First-principles data

AsS2, sheet by r2SCAN meta-GGA -> E_vac − E_CBM 3.71 eV
ordered Hg0.5Zn0.5Te (I-42d), point defect Sb(Te), 1 in 16 by DFT (PBEsol) -> energy of substitution 1.07 eV
MnGaAl2 (I4/mmm), (100) surface, 3.7 Å film by r2SCAN meta-GGA (remark: doubtful: the cell's symmetry or starting geometry may have kept it from a lower structure) -> avg. NN distance rNN 2.467 Å, distance between the top and bottom atomic planes of the slab 3.648 Å, shortest interatomic distance 2.367 Å
ScCuO2, film, in (11-20) orientation,, about 10 Å thick by HSE06 hybrid DFT -> E_vac − E_CBM 1.39 eV
Cu2SiS2Se (Imm2) by HSE06 hybrid DFT -> a 3.734 Å, unit-cell edge length b 11.11 Å, cell length c 5.452 Å, calculated density 4.378 g/cm^3, avg. NN distance rNN 2.205 Å, shortest interatomic distance 2.092 Å
ScFe4Ga (F-43m), neutral Fe vacancy, 24-atom cell by HISS -> mean density of states in a window of roughly ±0.4 eV centred on EF 0.313 states/eV per atom, near-EF spin polarization -22.85 %, total spin magnetic moment of the cell 40.57 μB, max. atomic spin moment ms 3.173 μB
ZnHgGeTe4 (C2) by optB88-vdW (remark: doubtful: it includes the strain energy of another functional's geometry) -> E_mix (ref. Hg2GeTe4 and Zn2GeTe4, both I-4) 12.19 meV per atom
HfTi2O, film, in (100) orientation,, about 9 Å thick (on the ordered crystal's own axes) by DFT (PBEsol) -> a 2.988 Å, unit-cell edge length b 8.285 Å, avg. NN distance rNN 2.106 Å, separation of the outermost nuclei along the surface normal 7.149 Å
Cu3Nb2O8 (P-1) by r2SCAN meta-GGA (remark: not the ground state) -> a 5.184 Å, unit-cell edge length b 5.468 Å, cell length c 6.038 Å [experiment: a = 5.183, b = 5.486, c = 6.014 Å (triclinic, Cu3NbTaO8 type, 300 K, single crystal X-ray diffraction, on the paper's own axes)]
TaCrAlC (P-6m2), (11-20) surface, 6.0 Å film by HSE12s -> mean density of states in a window of roughly ±0.2 eV centred on EF 0.384 states/eV per atom, near-EF spin polarization 2.66 %, max. atomic spin moment ms 3.068 μB
MgMn2F6 (R-3), (0001) surface, 20.3 Å film by PBEsol+DMFT -> largest screened d-shell local moment in the paramagnetic phase 4.932 μB, highest instantaneous on-site magnetic moment of the d electrons 4.939 μB
Ba3ScTa2O9 (P-3m1), point defect H(O) (next to 2 Ta), 1 in 18 by vdW-DF2 -> mean density of states in a window of roughly ±0.4 eV centred on EF 0.315 states/eV per atom
InGa2B2Sb5 (R3m) by optPBE-vdW (remark: doubtful: it includes the strain energy of another functional's geometry) -> heat of formation 0.28 eV/atom
Au2SiTe4 (I-42m), (101) surface plane, 5.2 Å film by DFT (PBEsol) -> work function 5.07 eV
SrCaSnPbTe4 (P2/m) by HSE06 hybrid DFT -> computed band gap Eg 1.74 eV
LaYCrN4 (P21/m), (110) surface plane, 7.6 Å film by OFR2 -> E_vac − E_CBM 2.27 eV
SrBiAs (Cmcm), (001) surface plane, 8.7 Å film by HSE12 (remark: doubtful: the cells may differ in a second way, such as a distortion that only some of them made, so their differences needn't come from the stated change) -> work function 3.69 eV
ordered Ga0.4Al0.6P0.8As0.2 (Imm2), (010) surface plane, 7.8 Å film by r2SCAN meta-GGA -> E_surf 0.94 J/m²
CoPd2Ni9 (P4/mmm), neutral point defect V(Pd), 48-atom cell, from the pure elements by r2SCAN meta-GGA -> formation enthalpy 1.71 eV
Sr2Au3AgAl4 (C222), point defect Zn(Al) (site 3 of 3), 1 in 12 by PET-OMAD-S (machine-learned potential) -> energy of substitution 0.35 eV
Au4C6Se5S (P1) by PBEsol+D3(BJ) (remark: doubtful: it includes the strain energy of another functional's geometry) -> E_mix (ref. Au2C3S3 and Au2C3Se3, both P-1) 3.133 meV per atom
K2MgGeSe4 (I-42m) by TM -> computed band gap Eg 2.28 eV
CsNa2CuO2 (I4/mmm), neutral Cu vacancy, 30-atom cell, from the pure elements by r2SCAN meta-GGA -> formation enthalpy 1.49 eV
EuHgPb (P63mc), (10-10) surface plane, 17.2 Å film by r2SCAN meta-GGA -> magnetization M 2.38 Bohr magnetons per atom